- tetragonal GeSi₃ (P-4m2), biaxial ε∥ = +3%, (100) plane: DFT (PBEsol) E(ε) − E(0) 21.89 meV atom⁻¹, average in-plane normal stress (+ tensile, − compressive) 5.431 GPa
- monoclinic InN₆Sc₄Y (C2/m): SevenNet-0 (machine-learned potential) (remark: without LO-TO splitting) ω_max(Γ) 621 1/cm
- Zr2S3Se (P3m1): PBE+D3(BJ) directionally averaged hole effective mass (harmonic mean) 0.304 m_e
- PbHf3C2Ge2 (Cmm2): DFT (r2SCAN) formation energy per atom 0.1 eV/atom
- hexagonal MoN (P6₃/mmc), biaxial ε∥ = -3%, (0001) plane: DFT (PBE) mean density of states in a window of roughly ±0.2 eV centred on EF 0.390 states/eV per atom, E(ε) − E(0) 42.51 meV atom⁻¹, average in-plane normal stress (+ tensile, − compressive) -23.51 GPa
- tetragonal GeHg₂Se₄ (I-4): DFT (PBEsol) cell volume per atom 26 A^3/atom; vs experimental value: volume = 25.87 Å³/atom (150 K, diffraction)
- trigonal Mo₂W (P-3m1), -1.2% strain applied along the [0001] axis: DFT-LDA mean density of states in a window of roughly ±0.2 eV centred on EF 0.543 states/eV per atom, Fermi-surface average of vF 7.739 10⁵ m/s
- trigonal MoN₂Ti (P-3m1), under biaxial strain of +1.5% in the (0001) plane, other dimensions fixed: DFT (PBE) (remark: doubtful) mean density of states in a window of roughly ±0.2 eV centred on EF 0.326 states/eV per atom